SevenNet-0 (machine-learned potential) gives PbSb2Te4 (space group I-4m2) (remark: without LO-TO splitting) a highest-frequency Γ mode without LO–TO splitting of 100 1/cm. DFT (PBE) gives Cu3Au-type MnPd3 a net magnetic moment μ of 1.13 μB per atom. DFT (r2SCAN) predicts that ordered PbGe0.5Si2.5 (space group Cm) has an average DOS within approximately ±0.2 eV of the Fermi level of 0.065 states/eV per atom. In the lab, Mo (Im-3m) shows a volume of 15.57 Å³/atom (diffraction). revTPSS gives Mo (initial structure: Fmmm) an atomic volume of 15.6 Å^3/atom. DFT (PBEsol) gives Hf3P2S3 (space group P-62m) ([11-20] axis strained uniaxially by +1.2%) an atomic volume of 18.8 Å^3/atom. PET-OMat-S (machine-learned potential) predicts that YPd4B (space group P6/mmm) has an E_form of -0.63 eV atom⁻¹. DFT (r2SCAN) gives IrPdGe2 (space group P21) an average DOS within approximately ±0.2 eV of the Fermi level of 0.529 states/eV per atom. AM05 predicts that KHgAs (space group P63mc) has an E_form of -0.38 eV atom⁻¹. DFT (PBE) gives ordered GeS0.5Te0.5 (space group Cm) ((100) biaxial strain, ε = -2%) a directional harmonic mean hole mass ⟨1/m_h*⟩⁻¹ of 0.362 m_e, an E_strain of 5.380 meV per atom and a mean in-plane stress (negative in compression) of -1.699 GPa. DFT (PBEsol) gives MgCdZnTe3 (space group P3m1) a lowest Γ-point phonon frequency excluding acoustic modes (imaginary reported as negative) of 29.24 1/cm. DFT (PBEsol) gives Nb6AlSb (space group Pm-3) ([111] axis strained uniaxially by +0.5%) an average DOS within approximately ±0.2 eV of the Fermi level of 1.328 states/eV per atom, an E_strain of 0.164 meV per atom and a tension-positive uniaxial stress of 0.600 GPa. When VN (Fm-3m) is measured, the volume is 8.77 Å³/atom (diffraction). DFT (LDA) predicts that cubic VN has an atomic volume of 8.3 Å^3/atom. SevenNet-l3i5 (machine-learned potential) predicts that HfZr2SiO8 (space group P2/m) has a lowest Γ-point phonon frequency excluding acoustic modes (imaginary reported as negative) of -225.4 1/cm. PET-MAD-S 1.6 (machine-learned potential) predicts that Ta3SiGe4 (space group P-43m) has an atomic volume of 24.0 Å^3/atom. GFN1-xTB (tight binding) gives ordered MoSe1.75S0.25 (space group Cm) (remark: doubtful: it relaxed to a cell whose proportions differ from the given one's by over 8%) a directional harmonic mean hole mass ⟨1/m_h*⟩⁻¹ of 1.276 m_e. PET-OMAD-S (machine-learned potential) predicts that In2GaNAs2 (space group P3m1) has an atomic volume of 22.3 Å^3/atom. PBE+D3(BJ) predicts that ordered AlSe0.75S0.25 (space group P3m1) has a m_e* of 0.77 m_e. DFT (PBE) predicts that Al3TaO7 (space group Cmmm) has an E_form of -2.38 eV atom⁻¹. PET-OMat-S (machine-learned potential) gives Fe3Li3Se4 (space group Cm) (remark: not the ground state; without LO-TO splitting) a highest-frequency Γ mode without LO–TO splitting of 377 1/cm. PBE+D3(BJ) predicts that HfF2I2 (space group Cmmm) (0.5 GPa) has a lowest Γ-point phonon frequency excluding acoustic modes (imaginary reported as negative) of 36.26 1/cm. DFT (PBEsol) predicts that CoNi3Al4 (space group P4/mmm) has an average DOS within approximately ±0.2 eV of the Fermi level of 0.616 states/eV per atom. DFT (LDA) predicts that CsKCdSe2 (space group P-4m2) has a directional harmonic mean hole mass ⟨1/m_h*⟩⁻¹ of 1.007 m_e, a VRH shear modulus G of 9.21 GPa, a modulus of elasticity (Hill average) of 25.08 GPa, an elastic modulus C11 of 41.46 GPa and an elastic modulus C12 of 21.51 GPa. PET-OMat-S (machine-learned potential) predicts that Li2PbZrSe4 (space group Pmm2) has a lowest Γ-point phonon frequency excluding acoustic modes (imaginary reported as negative) of -67.98 1/cm. DFT (PBEsol) predicts that Ti2Pt2GeSi (space group R3m) has a unit-cell parameter a of 4.156 Å, a cell parameter along the c axis of 20.38 Å, a crystal density of 9.583 g/cm3, an average nearest-neighbor distance of 2.525 Å, a shortest bond length from Pt to its first coordination sphere of 2.505 Å and a maximum distance from Pt to its first-shell neighbors of 2.595 Å.